With PBE+U, we obtain for monoclinic CaCoV2O7 [P2_1] a volume of 13.8 Å³/atom. In the lab, CaCoV2O7 (P21/c) shows a volume of 12.32 Å³/atom (diffraction). Calculations on tetragonal Ba2ZrTiO6 [P4/mmm] ((100) in-plane biaxial strain of +1%) with PBE+U yield a volume of 14.5 Å³/atom. With r²SCAN, we obtain for orthorhombic Co3Ni2Si10 [Immm] ((001) in-plane biaxial strain of +1%) a density of states within about 0.4 eV of the Fermi level of 0.203 states/eV per atom, an energy relative to the unstrained cell of 2.587 meV/atom and a mean in-plane stress, positive in tension of 3.352 GPa. Calculations on orthorhombic ordered ZnSe0.5Te0.5 [Pmmm] with GGA-PBE (remark: doubtful) yield a density of states within about 0.4 eV of the Fermi level of 0.340 states/eV per atom.